With r²SCAN+rVV10, we obtain for Sn6 Sr1 in No. 166 a ΔEf of -0.2 eV atom⁻¹.
With DFT-r2SCAN, we obtain for B2 Co1 Cr3 in No. 42 a ΔEf of -0.2 eV atom⁻¹.
Calculations on Cu2MoO3 in P21/m (no spin) with DFT-r2SCAN yield a ΔEf of -1.3 eV atom⁻¹.
Calculations on Co2 La2 S5 in No. 55 with r²SCAN+rVV10 yield a ΔEf of -1.4 eV atom⁻¹.
With DFT-r2SCAN, we obtain for Sc2 Si1 in No. 139 a ΔEf of -0.7 eV atom⁻¹.
Calculations on As3 Sc1 W1 in No. 11 with r²SCAN+rVV10 yield a ΔEf of -0.6 eV atom⁻¹.
With DFT-r2SCAN, we obtain for Al2 B2 Fe1 in No. 127 a ΔEf of -0.1 eV atom⁻¹.
With r²SCAN+U, we obtain for Mo3 O5 in No. 15 a ΔEf of -1.9 eV atom⁻¹.
With DFT-r2SCAN, we obtain for Mn2 O9 W2 in No. 15 a ΔEf of -2.2 eV atom⁻¹.
With r²SCAN+rVV10, we obtain for As2Te3 in P21/m (no spin) a ΔEf of 0.0 eV atom⁻¹. Experimentally, As2Te3 (monoclinic, C2/m) has a formation enthalpy of -37.7 kJ/mol (298.15 K).
With r²SCAN+rVV10, we obtain for L21 Fe₂TiGa a ΔEf of -0.2 eV atom⁻¹.
With DFT-HSE06, we obtain for F3 Li6 Mn2 O5 in No. 9 a ΔEf of -2.4 eV atom⁻¹.
With DFT-HSE06, we obtain for Bi1 Nb1 O6 Re1 in No. 14 a ΔEf of -1.9 eV atom⁻¹.
With r²SCAN+rVV10, we obtain for Ag1 Al1 Ir2 Zn6 in No. 166 a ΔEf of -0.2 eV atom⁻¹.
Calculations on wurtzite cuprous hydride with DFT-r2SCAN yield a ΔEf of 0.1 eV atom⁻¹. Experimentally, CuH (P63mc) has a formation enthalpy of 5.1 kcal/mol (298 K).
Calculations on Al1 N5 Ti3 in No. 194 with DFT-r2SCAN yield a ΔEf of -1.4 eV atom⁻¹.
With r²SCAN+rVV10, we obtain for Cu2 F1 P1 in No. 1 a ΔEf of -0.8 eV atom⁻¹.
With r²SCAN+U, we obtain for Ni1 O3 Sr1 Zn1 in No. 123 a ΔEf of -1.7 eV atom⁻¹.
With DFT-r2SCAN, we obtain for Cu1 La1 N2 Zr1 in No. 11 (no spin) a ΔEf of -1.4 eV atom⁻¹.
Calculations on Hg1 O9 W3 in No. 185 with DFT-HSE06 yield a ΔEf of -1.9 eV atom⁻¹.
With DFT-r2SCAN, we obtain for Cu3MoO6 in P21/c a ΔEf of -1.3 eV atom⁻¹.
Calculations on Ga2 La1 in No. 141 (no spin) with DFT-r2SCAN yield a ΔEf of -0.8 eV atom⁻¹. When Ga2 La1 (P6/mmm) is measured, the formation enthalpy is -207.6 kJ/mol (298 K, direct synthesis calorimetry).
Calculations on F2 O3 Si2 in No. 183 with DFT-r2SCAN yield a ΔEf of -3.1 eV atom⁻¹.
With r²SCANh, we obtain for Ruddlesden–Popper Sr3Ti2O7 in I4/mmm a ΔEf of -3.4 eV atom⁻¹.